DFT results

1. NiP₄Sn₃ (space group I4̄2m, tetragonal): DFT-PBEsol crystallographic density Dx 4.941 g/cm³, mean NN distance 2.310 Å, cell length a 5.650 Å, lattice parameter c 11.34 Å, Sn-site bond length averaged over the 4 nearest neighbours 2.561 Å
2. Al₂GaO₆Sc (space group R32, rhombohedral), R32-type order, 75% pairs of dissimilar atoms: DFT-PBEsol crystallographic density Dx 4.577 g/cm³, mean NN distance 1.916 Å, cell length a 4.984 Å, lattice parameter c 26.78 Å
3. MoO₂ (space group Fm3̄m, cubic): DFT-PBE crystallographic density Dx 6.984 g/cm³, mean NN distance 2.146 Å, cell length a 4.955 Å, shortest Mo–X distance (X any atom) 2.146 Å; vs experiment: MoO2 (P21/c): density = 6470 kg/m³ (298 K)
4. Cl₆Cs₂InLi (space group Fm3̄m, cubic): DFT-PBE crystallographic density Dx 3.477 g/cm³, mean NN distance 2.800 Å, cell length a 10.47 Å, Li-site bond length averaged over the 6 nearest neighbours 2.673 Å
5. CsCl-type AlFe: DFT-PBE crystallographic density Dx 5.795 g/cm³, mean NN distance 2.489 Å, cell length a 2.874 Å, Al-site bond length averaged over the 12 nearest neighbours 2.617 Å; vs experiment: density = 5.56 g/cm³, a = 2.903 Å (CsCl type)
6. La₂MnNiS₆ (space group Fm3̄m, cubic): DFT-PBEsol crystallographic density Dx 5.264 g/cm³, mean NN distance 2.434 Å, cell length a 9.032 Å, Ni-site bond length averaged over the 6 nearest neighbours 2.239 Å
7. Ga₃N₄Y (space group P3m1, trigonal): DFT-PBEsol crystallographic density Dx 5.717 g/cm³, mean NN distance 1.979 Å, cell length a 3.308 Å, lattice parameter c 10.86 Å, Y-site bond length averaged over the 4 nearest neighbours 2.172 Å
8. Pb₂S₆SbSc (space group Fm3̄m, cubic): DFT-PBEsol crystallographic density Dx 5.519 g/cm³, mean NN distance 2.638 Å, cell length a 9.764 Å, Sb-site bond length averaged over the 6 nearest neighbours 2.433 Å
9. bct Sn (space group I4/mmm, tetragonal): DFT-PBEsol crystallographic density Dx 7.532 g/cm³, mean NN distance 3.253 Å, cell length a 3.917 Å, lattice parameter c 3.412 Å, Sn-site bond length averaged over the 14 nearest neighbours 3.465 Å; vs experiment: a = 3.182, c = 5.831 Å (diffraction); Sn (white tin (β, body-centred tetragonal), I41/amd): density = 7.3 g/cm³
10. O₆Sc₂TiY (space group P4/mmm, tetragonal): DFT-PBEsol crystallographic density Dx 4.322 g/cm³, mean NN distance 2.138 Å, cell length a 3.957 Å, lattice parameter c 7.916 Å, Ti-site bond length averaged over the 12 nearest neighbours 2.812 Å
11. ordered Mg₀.₇₅Zn₀.₂₅Se (space group Pm3̄m, cubic): DFT-PBEsol crystallographic density Dx 4.767 g/cm³, mean NN distance 2.704 Å, cell length a 5.408 Å, Se-site bond length averaged over the 6 nearest neighbours 2.704 Å
12. SSeSn₄Te₂ (space group Pm, monoclinic): DFT (r2SCAN) crystallographic density Dx 5.715 g/cm³, mean NN distance 2.771 Å, cell length a 6.511 Å, lattice parameter b 4.185 Å, lattice parameter c 8.967 Å, ∠(a, c) of the conventional cell 90.55 deg
13. Ga₃InP₂Sb₂ (space group R3m, rhombohedral): DFT (r2SCAN) crystallographic density Dx 5.058 g/cm³, mean NN distance 2.475 Å, cell length a 4.180 Å, lattice parameter c 40.97 Å, Ga-site bond length averaged over the 4 nearest neighbours 2.540 Å
14. MgZn2S3 (space group P3m1): DFT-PBE crystallographic density Dx 3.285 g/cm³, mean NN distance 2.375 Å, cell length a 3.909 Å, lattice parameter c 19.19 Å, S-site bond length averaged over the 4 nearest neighbours 2.396 Å
15. AsFMg₂ (space group R3m, rhombohedral): DFT-PBE crystallographic density Dx 3.101 g/cm³, mean NN distance 2.263 Å, cell length a 4.400 Å, lattice parameter c 13.66 Å, F-site bond length averaged over the 4 nearest neighbours 2.404 Å
16. ordered GeS₁.₂₅Se₀.₇₅ (space group Pm, monoclinic): PBE+D3(BJ) crystallographic density Dx 4.647 g/cm³, mean NN distance 2.450 Å, cell length a 6.029 Å, lattice parameter b 3.488 Å, lattice parameter c 11.69 Å, ∠(a, c) of the conventional cell 90.50 deg
17. BiLa₄Sb₃ (space group Pm3̄m, cubic), -2.25% [001] uniaxial strain: DFT (r2SCAN) crystallographic density Dx 6.684 g/cm³, mean NN distance 3.219 Å, minimum first-shell coordination distance d_min of Bi 3.219 Å, largest Bi–ligand distance in the first coordination shell 3.302 Å, mean lateral strain ε_lat 0.262 %
18. Al₂HfMgO₆ (space group P4/mmm, tetragonal): DFT-PBEsol crystallographic density Dx 6.206 g/cm³, mean NN distance 1.947 Å, cell length a 3.593 Å, lattice parameter c 7.313 Å, Mg-site bond length averaged over the 12 nearest neighbours 2.657 Å
19. Bi₂CS (space group Cm, monoclinic): DFT-PBE crystallographic density Dx 8.764 g/cm³, mean NN distance 2.507 Å, cell length a 6.931 Å, lattice parameter b 3.813 Å, lattice parameter c 7.006 Å, ∠(a, c) of the conventional cell 109.0 deg
20. B20 NiSi, +1.2% equibiaxial strain in (001): DFT-PBEsol crystallographic density Dx 6.414 g/cm³, mean NN distance 2.348 Å, minimum first-shell coordination distance d_min of Ni 2.348 Å, largest Ni–ligand distance in the first coordination shell 2.440 Å, lattice strain perpendicular to the (001) planes -1.672 %; vs experiment: unstrained NiSi (orthorhombic, Pnma): density = 5.97 g/cm³ (calculated from X-ray lattice constants)
21. Se₄Te₂Ti₃ (space group P3̄m1, trigonal): rev-vdW-DF2 crystallographic density Dx 5.709 g/cm³, mean NN distance 2.622 Å, cell length a 3.591 Å, lattice parameter c 18.62 Å, Ti-site bond length averaged over the 6 nearest neighbours 2.623 Å
22. HfN₃Ru₂ (space group P3̄m1, trigonal): DFT-PBE crystallographic density Dx 11.33 g/cm³, mean NN distance 2.163 Å, cell length a 3.264 Å, lattice parameter c 6.713 Å, Ru-site bond length averaged over the 6 nearest neighbours 2.165 Å
23. NbO₂ (space group I4₁/amd, tetragonal): DFT-PBEsol crystallographic density Dx 5.943 g/cm³, mean NN distance 2.001 Å, cell length a 4.002 Å, lattice parameter c 8.715 Å, Nb-site bond length averaged over the 6 nearest neighbours 2.047 Å; vs experiment: NbO2 (I41/a): density = 5.9 g/cm³ (X-ray)
24. InLiO (space group P4/mmm): DFT (LDA) crystallographic density Dx 6.018 g/cm³, mean NN distance 2.119 Å, cell length a 2.931 Å, lattice parameter c 4.424 Å, Li-site bond length averaged over the 2 nearest neighbours 2.073 Å